DFT results

At the HISS+SOC level, Au5Ca (#216) shows a volume per atom of 19.6 Å³/atom. According to PET-OMAD-S (machine-learned potential), AlNbRu (#187) has a volume per atom of 15.2 Å³/atom. According to WC, ordered IrAl0.5Ga0.5 (#225) has a volume per atom of 13.6 Å³/atom. According to mBEEF, CHf4O3 (#123) has a volume per atom of 11.6 Å³/atom. At the MS1 level, Sc4BiAs2Te (Cmmm) shows a volume per atom of 23.5 Å³/atom. According to r²SCAN, MgO6SiY2 (#148) has a volume per atom of 10.3 Å³/atom. At the LDA level, Al2BeTe4 (#82) shows a volume per atom of 27.6 Å³/atom. At the r²SCAN level, BCaCu (#187) shows a volume per atom of 16.0 Å³/atom. At the LDA level, Al4N2PSb (#6) (+1.5% uniaxial strain along [001]) shows a volume per atom of 15.8 Å³/atom. In experiments on NaF (Fm-3m), the volume is 12.44 Å³/atom (303 K, diffraction). At the AFQMC level, rock-salt NaF (Fm-3m) shows a volume per atom of 12.2 Å³/atom. According to GGA-PBEsol, L12 GaNi3 has a volume per atom of 11.0 Å³/atom. According to PET-OMat-S+D3(BJ) (machine-learned potential), Al2N3Sc (#44) has a volume per atom of 11.6 Å³/atom. According to HSE, MgMnP (#129) (remark: doubtful) has a volume per atom of 16.5 Å³/atom. In experiments on Cs2HfI6 (Fm-3m), the volume is 43.46 Å³/atom (diffraction). According to HISS, Cs2HfI6 (#225) has a volume per atom of 45.6 Å³/atom. According to MACE-MPA-0+D3(BJ) (machine-learned potential), LaPbSbO6 (P312) (at 5 GPa) has a volume per atom of 14.4 Å³/atom. Measurements on F6GeLi2 (P321) find a volume of 10.48 Å³/atom (diffraction). According to r²SCAN, F6GeLi2 (#162) has a volume per atom of 9.5 Å³/atom.